Computed values

crystal	space group	case	measured	theory	remark	calculated min. direct gap [eV]
Sn3ZnO4	P4mm, tetragonal	-	-	HSE06@PBE	-	2.296
HfSn3O8	Cmmm, orthorhombic	-	-	PBEsol	-	1.835
NaBiTi2O6	R3, rhombohedral	-	Bi0.5Na0.5TiO3 (rhombohedral perovskite, R3c): band gap 3.3 eV	PBE	-	2.821
MoW3S2Se6	-	sheet	-	r2SCAN+rVV10	-	1.675
NaLaTi2O6	Amm2, orthorhombic	keeping the NaLaHf2O6 lattice	-	HSEsol	-	4.331
ordered WSe0.5Te1.5	P3m1, trigonal	-	-	r²SCAN	-	0.928
CaMgGe	F-43m	-3% biaxial strain in the (111) plane, other dimensions held	-	GW (G0W0@PBE)	-	1.560
BaSrZrSnO6	F-43m, cubic	-	-	RPBE	-	4.474
InAlS3	P63/mmc, hexagonal	[11-20] axis strained uniaxially by +1%	-	GW (G0W0@PBE)	-	2.213
BaTiO3	Amm2, orthorhombic	under biaxial strain of -1.2% in the (100) plane	unstrained BaTiO3 (tetragonal, P4mm): smallest direct gap 3.13 eV (single crystal, 298 K, from k^2 extrapolation, optical absorption edge)	PBE	-	2.702
In3Sb2As	P3m1	-	-	B3LYP	doubtful: the run may have ended in a false, metastable or unconverged electronic or spin state	0.534
ordered W0.5Mo0.5Se2	P-6m2, hexagonal	-	W0.5Mo0.5Se2 (alloy, P63/mmc): smallest direct gap 1.6 eV (80 K, reflectance)	GW (G0W0@PBE)	-	1.791